Calculated properties

formula	space group	case	measured	functional	remark	result
Mn1 Sc2 Se4	I41/amd	-	Mn1 Sc2 Se4 (Fd-3m): ordered moment = 3.57 μB (for Mn, 1.25 K, neutron powder diffraction)	PBE	-	maximum local spin moment 4.235 Bohr magnetons
In4AlGa3S3Se5	Pm	-	-	LDA	-	CBM effective mass 0.11 m_0
(100)-oriented γ′-Cu3Al surface	-	6.4 Å film	-	PBE	-	mean nearest-neighbor separation 2.594 Å; extent of the slab's atomic coordinates along the surface normal 4.380 Å; shortest interatomic distance 2.577 Å
ordered In0.25Ga0.75Se	Cm	two-dimensional (2D) nanosheet, 1 layer	-	LDA	doubtful	electron affinity χ 4.2 eV
(111)-oriented CaF2-type CoSi2 surface	-	18.6 Å film	CoSi2 (Fm-3m): work function = 4.4 eV (approximate mid-value of reported values)	PBE	-	vacuum work function 5.1 eV
(001)-oriented Bi1 Pd1 Sb1 surface	P-1	19.0 Å film	-	WC	-	calculated E_gap 0.0 eV
As1 Be2 Ge2 P3	Pm	-	-	PBE	-	energy of mixing ΔE_mix (reference states: BeGeAs2 and BeGeP2, both in space group R3m) 2.089 meV atom⁻¹
Nb1 O10 Ta2 V1	Pm	-	-	PBEsol	-	mean atomic volume 13 A^3/atom
LiAg4Cl5	P-1	-	-	PBE	-	mean atomic volume 21 A^3/atom
TaMoS2Se2	P3m1	neutral S vacancy (next to 3 Mo), 24-atom cell, from the pure elements	-	PBE+D3(BJ)	-	E_f 3.7 eV
(11-20)-oriented Al1 Cd1 In1 O4 surface	R3m	8.3 Å film	-	PBE+D3	-	ionization potential 5.9 eV
Ni1 Ti2	Fm-3m	neutral titanium-site vacancy (V_Ti), 24-atom cell, Ni-rich	-	PBEsol	-	E_f 1.5 eV
O2 Rh1	P42/mnm	indium substituting for rhodium (In_Rh), 1 in 8	-	r2SCAN	-	a 4.531 Å; lattice constant c 3.128 Å; avg. dopant–NN distance (6 neighbors) 2.084 Å; volume change per atom 3.086 %
β-Sn	I41/amd	(001) surface, 6.5 Å film	Sn (β, I41/amd): work function = 4.5 eV (outgassed surface, photoelectric threshold)	PBE	-	vacuum work function 4.1 eV
Al1 In1 N4 Sc2	P2/m	neutral aluminum-on-scandium antisite (Al_Sc) (site 2 of 2), 32-atom cell, from the pure elements	-	PBEsol	-	E_f 1.5 eV
S8 Sn3 Zr1	R-3m	antimony substituting for sulfur (Sb_S) (next to 2 Sn and 1 Zr), 3.12% Sb	-	PBEsol	-	a 7.356 Å; lattice constant c 17.97 Å; avg. dopant–NN distance (3 neighbors) 2.999 Å; volume change per atom 0.780 %
MgHgS2	R3m	(11-20) surface, 8.3 Å film	-	GLLB-SC	-	calculated E_gap 3.1 eV
(110)-oriented La1 Sb2 surface	Cmce	4.4 Å film	-	WC	doubtful: it includes the strain energy of another functional's geometry	surface formation energy 0.6 J m-2
In1 N3 Sc2	Immm	-	-	PET-OMAD-S (machine-learned potential)	-	mean atomic volume 12 A^3/atom
(001)-oriented scheelite-type BaWO4 surface	I41/a	9.7 Å film	-	optB88-vdW	-	ionization potential 6.8 eV
In3AsSb2	I-4m2	-	-	r2SCAN	-	a 4.539 Å; lattice constant c 19.18 Å; ρ 5.570 g/cm³; mean nearest-neighbor separation 2.757 Å; shortest interatomic distance 2.696 Å
rock salt NaBr	-	-	Poisson's ratio = 0.26 (cubic, 293 K, polycrystal average from single-crystal data), longitudinal speed of sound = 3.33 km/s (NaCl structure, polycrystal, derived from elastic constants and density, VRH average), transverse speed of sound = 1.89 km/s (at 298 K), Debye temperature = 225 K (from elastic constants at 4.2 K)	vdW-DF-cx	-	ν (Hill average) 0.254; longitudinal sound velocity v_l (polycrystalline) 3.407 km s⁻¹; transverse sound velocity v_t of the polycrystalline aggregate 1.957 km s⁻¹; Debye temperature from elastic constants 215.7 K
Heusler Co2MnSi	-	-	formation enthalpy = -169 kJ/mol (at 298 K, by direct synthesis calorimetry)	PBE	doubtful: it includes the strain energy of another functional's geometry	formation energy -0.4 eV/atom
ordered Hf0.25Zr0.75N	Pm-3m	-	-	PBE	-	bulk modulus B_0 256 GPa